| Formula | Space group | Method | Result | measured |
|---|---|---|---|---|
| BiLa4O4I | C2/m, No. 12 | HSE06 | calculated smallest valence-to-conduction band separation at the same k-point 0.65 eV | - |
| Cs2AuP | Cmcm | HSE06 | calculated smallest valence-to-conduction band separation at the same k-point 1.37 eV | - |
| MgBaGeSe4 | Ama2, No. 40 | HSE06 | calculated smallest valence-to-conduction band separation at the same k-point 2.82 eV | - |
| CrVO4-type TiPO4 | - | HSE06 | calculated smallest valence-to-conduction band separation at the same k-point 3.40 eV | - |
| AlLiK2F6 | P6_3mc, No. 186 | r2SCAN0 | calculated smallest valence-to-conduction band separation at the same k-point 11.42 eV; calculated density 3.09 g/cm³; E_hull (compound itself excluded from the hull) 10 meV/atom | AlLiK2F6 (high-temperature form, P3m1): density = 2.998 g/cm³ (single crystal, X-ray density, X-ray diffraction) |
| AlCsTeS | Cc, No. 9 | HSEsol | calculated smallest valence-to-conduction band separation at the same k-point 3.83 eV; calculated density 3.71 g/cm³; E_hull (compound itself excluded from the hull) 13 meV/atom | - |
| BeSiO3 | Ibca, No. 73 | HSE06 | calculated smallest valence-to-conduction band separation at the same k-point 7.60 eV; calculated density 2.61 g/cm³; E_hull (compound itself excluded from the hull) 39 meV/atom | - |
| LiCrTi2O6 | I41/amd | r²SCAN | calculated smallest valence-to-conduction band separation at the same k-point 0.98 eV | - |
| RbCu2As | I41/amd | HSE06 | calculated smallest valence-to-conduction band separation at the same k-point 1.84 eV; calculated density 4.22 g/cm³ | - |
| RuCs2O3 | P-62c, No. 190 | r²SCAN | calculated smallest valence-to-conduction band separation at the same k-point 1.99 eV | - |
| TlPt4Cs5 | I-4, No. 82 | PBE | calculated smallest valence-to-conduction band separation at the same k-point 0.29 eV | - |
| Li3GaP2 | Cmce | HSE06 | calculated smallest valence-to-conduction band separation at the same k-point 1.95 eV | band gap = 2.18 eV (powder, UV-Vis reflectance) |